With PBE+D3(BJ), we obtain for an isolated sheet of CdSnS3 (R3m) (N = 2 layers) (remark: doubtful) a work function of 6.7 eV.

With GGA-PBEsol, we obtain for a (0001)-oriented dhcp cobalt metal surface (film 13.9 angstroms in thickness) a work function of 5.1 eV. As measured, Co (hcp, P63/mmc) has a work function of 5.1 eV ((0001) face, 300 K, photoemission).

With PW91, we obtain for the (101) surface of WMoSi4 (P4/mmm) (11.9 Å film) a work function of 5.0 eV.

With r²SCAN, we obtain for the (010) surface plane of chromium tetraboride (CrB4) (Pnnm) (film 5.4 angstroms in thickness) a work function of 5.9 eV.

Calculations on a (010)-oriented TiVO4 surface (Cmmm) (film 6.5 angstroms in thickness) with LDA yield a work function of 5.4 eV.

Calculations on the (001) surface plane of cobalt monoaluminide (CoAl) (C2/m) (film 15.5 angstroms in thickness) with GGA-PBEsol yield a work function of 4.4 eV.

With GGA-PBE, we obtain for a (110) film of RuNi (about 9 Å thick ({100} on the underlying cubic axes)) a work function of 4.8 eV.

With GGA-PBEsol, we obtain for a (11-20)-oriented TiCu surface (P-6m2) (film 6.6 angstroms in thickness) a work function of 3.6 eV.